{"compound": "CuTiNS", "space_group": "R-3m", "method": "PET-OMat-S (machine-learned potential)", "atomic volume [Å3/atom]": 13.0}
{"compound": "Zr3Mo3Ge2Si", "space_group": "P-62m", "method": "HSE", "N(E) within ~0.2 eV of EF [states/eV per atom]": 0.668}
{"compound": "tetragonal niobium pentafluoride (NbF5)", "space_group": "P4/n", "system": "at 1.5 GPa", "method": "rev-vdW-DF2", "atomic volume [Å3/atom]": 13.0, "experimental value": "NbF5 (C2/m) at ambient pressure: volume 14.72 Å³/atom (diffraction)"}
{"compound": "cubic KRbNaHoF6", "space_group": "F-43m", "method": "PBEsol+SOC", "largest atomic spin magnetic moment [μB]": 3.748, "largest orbital moment magnitude on any atom [μB]": 3.045}